DFT results

At the RPA@r2SCAN level, tungsten diboride (#166) shows a formation enthalpy of -0.34 eV atom⁻¹.
According to DFT-PBEsol, BeBiO3 (#146) has a lowest ω_opt(Γ) (< 0 if imaginary) of 55.07 cm^-1.
At the PET-MAD-S 1.6 (machine-learned potential) level, calcium aluminum silicon nitride (#4) shows a formation enthalpy of -1.55 eV atom⁻¹.
At the PBEsol on HSE06 bands + spin-orbit coupling level, Ba2AgP (#166) shows an electron mobility averaged over all directions at 300 K of 130.7 cm2/V·s, a basal-plane electron mobility at 300 K of 135.0 cm2/V·s and an electron mobility (∥ c, 300 K) of 122.0 cm2/V·s.
At the r2SCAN+D3(BJ)-ATM level, KZrF5 (#71) (remark: without LO-TO splitting) shows a maximum zone-center phonon frequency (no LO-TO splitting) of 601 cm^-1.
At the MACE-MPA-0 (machine-learned potential) level, MgPtPdSi (#47) shows a formation enthalpy of -0.65 eV atom⁻¹.
According to r2SCAN+rVV10, V2Cr3 (#139) ((110)-plane biaxial strain: +1%) has a DOS within ~0.2 eV of E_F of 0.646 states/eV per atom, an energy difference ΔE with respect to the unstrained lattice of 2.540 meV atom⁻¹ and a mean in-plane stress σ_∥ (positive = tensile) of 3.238 GPa.
At the SCAN+rVV10 level, NiAu3 (#123) shows a DOS within ~0.2 eV of E_F of 0.564 states/eV per atom and an avg. Fermi velocity v_F of 5.213 10⁵ m/s.
At the r2SCAN+rVV10 level, chromium diselenide (#164) shows a total magnetic moment per atom of 0.77 μ_B/atom.
At the DFT-PBEsol level, calcium pyroniobate (#12) (remark: doubtful) shows a hole eff. mass (directional harmonic avg.) of 1.782 m0.
According to DFT-PBEsol, K2NaAuO (#123) (remark: doubtful) has a hole eff. mass (directional harmonic avg.) of 1.461 m0.
At the DFT-PBEsol level, HT-TiPtGe (#62) shows a bulk modulus B_0 of 190 GPa.
According to hybrid DFT (HSE06), RhIn2 (#123) has a bulk modulus B_0 of 109 GPa.
According to PET-MAD-S 1.6 (machine-learned potential), CaRh2ZnSi (#107) (5 GPa) has an average volume per atom of 16.5 Å³/atom.
At the DFT-PBEsol level, In2B5N4As3 (#8) (remark: without LO-TO splitting) shows a maximum zone-center phonon frequency (no LO-TO splitting) of 1162 cm^-1.
At the DFT (r2SCAN) level, Pb2Zn2S3Se (#166) shows an average volume per atom of 21.6 Å³/atom.
According to DFT-PBEsol, NbSi2C3 (#186) has a DOS within ~0.4 eV of E_F of 0.330 states/eV per atom, a G_H of 91.05 GPa, a VRH-averaged elastic modulus E of 238.4 GPa, a single-crystal elastic constant C11 of 394.0 GPa, a single-crystal elastic constant C12 of 118.4 GPa and a single-crystal elastic constant C13 of 99.05 GPa.
According to DFT-PBEsol, SrSnAs (#11) has an average volume per atom of 28.2 Å³/atom.
At the hybrid DFT (HSE06) level, Ga4P3Bi (#215) shows a calculated E_g^dir of 0.657 eV.
According to DFT (r2SCAN), CaInGe (#156) (remark: doubtful) has a room-temperature resistivity of 69.4 μΩ·cm.
At the DFT (r2SCAN) level, NiPtSb2 (#164) shows a lowest ω_opt(Γ) (< 0 if imaginary) of 79.47 cm^-1.
According to PET-OMAD-S (machine-learned potential), ZrAsSe (#12) has an average volume per atom of 20.0 Å³/atom.
At the hybrid DFT (HSE06) level, Ni4SeTe3 (R3m) shows a calculated VBM–CBM gap of 0.00 eV.
At the hybrid DFT (HSE06) level, LaSi2Sb (#123) shows an average volume per atom of 22.3 Å³/atom.
According to DFT-PBEsol, Cs2AgRhCl6 (#164) ((10-10)-plane biaxial strain: +2%) has an energy difference ΔE with respect to the unstrained lattice of 1.565 meV atom⁻¹ and a mean in-plane stress σ_∥ (positive = tensile) of 0.427 GPa.
Experimentally, CaGa2O4 (P21/c) has a volume of 13.29 Å³/atom (diffraction). At the DFT-PBEsol level, monocalcium gallate (#63) shows an average volume per atom of 10.3 Å³/atom.
According to DFT-PBEsol, Ba3GeSn2O9 (P-3m1) (on the lattice of Ba3PbSn2O9) has a lowest ω_opt(Γ) (< 0 if imaginary) of 77.22 cm^-1.
Experimentally, Ti3Pt (Pm-3n) has a band gap of 0 eV (A15, a metal, no gap). According to MS-B86bl, Ti3Pt (#223) has a calculated VBM–CBM gap of 0.00 eV.
At the PET-OMAD-S (machine-learned potential) level, Mg3MoP4 (Pmn21) (+0.5% uniaxial strain along [100]) (remark: without LO-TO splitting) shows a maximum zone-center phonon frequency (no LO-TO splitting) of 423 cm^-1.
According to r2SCAN+rVV10, Pb2In2STe4 (R3m) (on the lattice of Pb2Bi2STe4) has a lowest ω_opt(Γ) (< 0 if imaginary) of -35.67 cm^-1.
At the DFT (r2SCAN) level, Ti4CuAgAl6 (C2/m) shows a unit-cell parameter a of 7.826 angstrom, a unit-cell edge length b of 7.791 angstrom, a c lattice constant of 6.427 angstrom, a ρ_calc of 4.669 g cm⁻³, a mean NN distance of 2.742 angstrom and a ∠(a, c) of the conventional cell of 107.7 deg.
At the MACE-MPA-0 (machine-learned potential) level, VRu3 (#221) shows a lowest ω_opt(Γ) (< 0 if imaginary) of 93.41 cm^-1.